Q: What does HSE06+D3 give for C<sub>16</sub>H<sub>10</sub>ZnN<sub>4</sub>O<sub>2</sub> (P-1) (at 6 GPa)?
A: The volume is 8.2 Å³/atom.

Q: What does SOGGA give for ZnNi<sub>2</sub>Sc<sub>2</sub> (Immm) (at 6 GPa)?
A: The volume is 14.6 Å³/atom.

Task: estimate the LAK result for A15 Ti<sub>3</sub>Sb.
Answer: volume 18.2 Å³/atom
When it is measured, the volume is 17.76 Å³/atom (diffraction).

Q: What does HSE06 give for BeCd<sub>3</sub>SeTe<sub>3</sub> (P3m1)?
A: The volume is 30.4 Å³/atom.